Computed values

Formula; Symmetry; System; Method; Remark; Result; experimental value
Pt3Ag; I4/mmm; zinc at the silver position (Zn_Ag), 1 out of 8; r2SCAN+SOC; doubtful: it includes the strain energy of another functional's geometry; ΔE_sub -1.40 eV; -
WPd4; I4/m; -; EAM (force field); -; "G_Hill 35.30 GPa; Hill-averaged Young's modulus 98.62 GPa; stiffness matrix element C11 196.9 GPa; stiffness matrix element C12 135.4 GPa; stiffness matrix element C13 147.5 GPa; stiffness matrix element C33 177.6 GPa"; -
β-KSiH3; -; -; HSE06; -; "lattice parameter a 8.835 Å; cell parameter along the b axis 5.412 Å; unit cell dimension c 6.862 Å"; a = 8.8, b = 5.416, c = 6.823 Å (diffraction, on the paper's own axes)
InGa6As7; R3; bismuth at the arsenic position (Bi_As) (site 2 of 3), 1 out of 14; LDA; doubtful: it includes the strain energy of another functional's geometry; ΔE_sub 1.03 eV; -
Sc3Au2Cu; P4/mmm; (101) surface, 6.3 Å film; r2SCAN+SOC; -; density of states N(E) averaged over approximately EF ± 0.2 eV 0.753 states/eV per atom; -
Ti3PtSi4; Pm; neutral silicon-site vacancy (V_Si) (site 3 of 4), 32-atom simulation cell; r2SCAN; -; "average outward relaxation of the first-neighbor shell around the defect -0.035 Å; largest displacement magnitude among host-lattice atoms 0.188 Å"; -
Ga2BN2As; Imm2; -; SevenNet-0 (machine-learned potential); -; V/N 12.7 Å^3/atom; -
AgGaS2; Pmn21; -; MGGAC; -; calculated smallest valence-to-conduction band gap at the same k-point 0.657 eV; AgGaS2 (chalcopyrite, I-42d): band gap 2.73 eV (300 K)